Computed values

When BAl3N4 (P-43m) is calculated with PET-MAD-S 1.6 (machine-learned potential), the formation energy from the elements is -1.33 eV atom⁻¹. We ran PBE on Zr4Bi5P3 (Pm) and found that its electronic density of states near the Fermi level (within about 0.4 eV) is 0.471 states/eV per atom. When Cs2SiCl2F4 (I4/mmm) (biaxially strained by +1% in the (110) plane, cell otherwise fixed) is calculated with vdW-DF-C09, the calculated energy band gap is 5.42 eV. We ran MACE-MPA-0 (machine-learned potential) on Hf3Ti2N5 (R-3m) (+0.5% uniaxial strain along [11-20]) and found that its energy difference ΔE with respect to the unstrained lattice is 0.282 meV atom⁻¹ and its uniaxial tensile stress (negative in compression) is 1.662 GPa. Experiment gives PtS2 (P-3m1) a highest zone-centre phonon of 343 cm⁻¹ (film, Raman). When 1T-platinum disulfide (P-3m1) is calculated with LDA (remark: without LO-TO splitting), the highest-frequency Γ mode without LO–TO splitting is 339 cm-1. When CuScTe2 (R-3m) is calculated with PBEsol (remark: doubtful), the electronic density of states near the Fermi level (within about 0.2 eV) is 0.132 states/eV per atom. When Ag2ZnTiO4 (P-3m1) is calculated with PBEsol, the density ρ is 6.672 g/cm3, the mean nearest-neighbor separation is 2.011 angstrom, the lattice parameter a is 3.011 angstrom, the length of lattice vector c is 12.45 angstrom and the average nearest-neighbor distance at the 6-coordinate Zn site is 2.042 angstrom. We ran LDA on TiSiC2 (P-6m2) and found that its electronic density of states near the Fermi level (within about 0.2 eV) is 0.113 states/eV per atom. When VPtTe4 (P2/m) ((001) plane strained biaxially by -3%) is calculated with LDA, the electronic density of states near the Fermi level (within about 0.2 eV) is 0.611 states/eV per atom, the spin polarization ratio near the Fermi energy is 34.68 % and the largest single-site spin moment (m_max) is 1.376 Bohr magnetons. As measured, HfN (Fm-3m) has a bulk modulus of 306 GPa (rock salt, from single-crystal elastic constants). When rock-salt hafnium nitride (Fm-3m) is calculated with PBE, the K_0 is 272 GPa. As measured, Mg2As2O7 (C2/m) has a = 6.567, b = 8.524, c = 4.739 Å (X-ray diffraction, on the paper's own axes). As measured, unstrained Mg2As2O7 (thortveitite type, C2/m) has a density of 3.982 g/cm³ (directly measured density). We ran PBE on thortveitite-type magnesium pyroarsenate ((010) plane strained biaxially by -1.5%) and found that its lattice parameter a is 6.548 angstrom, its lattice parameter b is 8.789 angstrom, its length of lattice vector c is 4.757 angstrom, its density ρ is 3.874 g/cm3, its mean nearest-neighbor separation is 1.766 angstrom and its d_min(O–first shell) is 1.692 angstrom. When B2AsSb (P-4m2) is calculated with PBEsol, the average volume per atom is 15.6 Å3/atom. We ran PW91 on ordered KTa0.5Nb0.5O3 (P-31c) and found that its orientationally averaged effective hole mass (harmonic average) is 1.732 m0. We ran PBEsol+D3 on ordered Cd0.25Zn0.75S0.875Se0.125 (P3m1) and found that its effective mass of electrons is 0.16 m0. When Mg6S4TeSe (P3) is calculated with PBEsol (remark: doubtful), the orientationally averaged effective hole mass (harmonic average) is 0.699 m0. When VWO5 (I4mm) (at 4.5 GPa) is calculated with SevenNet-l3i5 (machine-learned potential), the average volume per atom is 16.8 Å3/atom. We ran PBEsol on TaNbCN (Pmm2) and found that its lattice parameter a is 2.979 angstrom, its lattice parameter b is 5.702 angstrom, its length of lattice vector c is 5.159 angstrom, its density ρ is 11.37 g/cm3 and its mean nearest-neighbor separation is 2.225 angstrom. We ran rigid-ion Morse (force field) on ordered Ba0.5Ca0.5TiO3 (Amm2) (biaxially strained by +2% in the (001) plane, cell otherwise fixed) (remark: doubtful) and found that its energy difference ΔE with respect to the unstrained lattice is 11.64 meV atom⁻¹ and its average of the two in-plane principal stresses (tension taken as positive) is 7.322 GPa. We ran revPBE on ordered SnHf0.5Ti0.5O3 (Amm2) (-1.2% axial strain in the [001] direction) and found that its calculated energy band gap is 1.97 eV. When PbSi2S (Cm) (1.5 GPa) is calculated with rSCAN, the electronic density of states near the Fermi level (within about 0.4 eV) is 0.280 states/eV per atom. Experimentally, Ru (P63/mmc) has a volume of 13.57 Å³/atom (diffraction). When bcc ruthenium is calculated with LDA, the average volume per atom is 13.6 Å3/atom. When Pt3Ni (Pm-3m) (with the lattice vectors of Fe3Ni) is calculated with PBE, the spin polarization ratio near the Fermi energy is -27.53 % and the largest single-site spin moment (m_max) is 0.371 Bohr magnetons. When ordered In0.5Al0.5P (P-4m2) ((001) plane strained biaxially by -1%) is calculated with PBE, the energy difference ΔE with respect to the unstrained lattice is 1.572 meV atom⁻¹ and the average of the two in-plane principal stresses (tension taken as positive) is -1.078 GPa. We ran PBE on WNb6 (Fmmm) (+2.4% uniaxial strain along [100]) and found that its electronic density of states near the Fermi level (within about 0.2 eV) is 1.130 states/eV per atom.